First-principles data

[GGA-PBEsol] GeO2 (Ibam): lowest Γ-point phonon frequency excluding acoustic modes (imaginary reported as negative) = -89.86 cm-1, average electronic part of the relative permittivity = 2.993, long-wavelength index of refraction (isotropic average) = 1.730 [experimental value: GeO2 (P42/mnm): electronic permittivity 4.4 (along c); GeO2 (quartz, P3121): refractive index 1.735]
[r2SCAN+rVV10] CoPt8 (I4/mmm): average volume per atom = 15 A^3/atom
[PET-MAD-S 1.6 (machine-learned potential)] NaBiSSe (R3m): bulk elastic modulus = 39 GPa
[HSE06+D3(BJ)] HfSnS3Se (Cm): calculated band gap Eg = 1.4 eV